YSi₂ in Fm3̄m by DFT-HSE06 -> average volume per atom 23.6 Å3/atom; vs experimental value: YSi2 (P6/mmm): volume 17.71 Å³/atom (diffraction)
Sc₅PSe₄ in I4/m, +1.6% strain applied along the [100] axis by DFT-PBEsol -> average volume per atom 19.6 Å3/atom
MoCo3 in I4/mmm by DFT-r2SCAN -> average volume per atom 11.5 Å3/atom; vs experimental value: MoCo3 (P63/mmc): volume 11.69 Å³/atom (diffraction)
Na₃AlF₆ in I4/mmm, at p = 5 GPa by DFT-r2SCAN -> average volume per atom 12.9 Å3/atom; vs experimental value: Na3AlF6 (P21/c) at ambient pressure: volume 11.72 Å³/atom (diffraction)
PtS₂ in R3̄m, at p = 6 GPa by rev-vdW-DF2 -> average volume per atom 19.7 Å3/atom; vs experimental value: PtS2 (P-3m1) at ambient pressure: volume 18.26 Å³/atom (diffraction)
LiAg₂Cl₃ in Cmmm by MACE-MPA-0+D3(BJ) (machine-learned potential) -> average volume per atom 20.0 Å3/atom
CuAgCdSnSe2Te2 in P1 by DFT-PBEsol -> average volume per atom 28.1 Å3/atom
orthorhombic Sb₂O₃ in Pccn, -1.5% strain applied along the [001] axis by DFT-PBEsol -> average volume per atom 16.0 Å3/atom; vs experimental value: unstrained Sb2O3 (Pccn): volume 16.50 Å³/atom (diffraction)
CH4 in I-43m, at 1 GPa by optB88-vdW -> average volume per atom 7.1 Å3/atom
AgAu₅In₄Sb₄ in P1̄, at p = 3 GPa by BEEF-vdW -> average volume per atom 24.7 Å3/atom
CrMnPt₆ in P4/mmm, +1% (110) biaxial strain by DFT-PBEsol -> average volume per atom 14.6 Å3/atom
Ga2AlAs3 in I-4m2, +2.4% biaxial strain in the (001) plane by DFT-r2SCAN -> average volume per atom 23.4 Å3/atom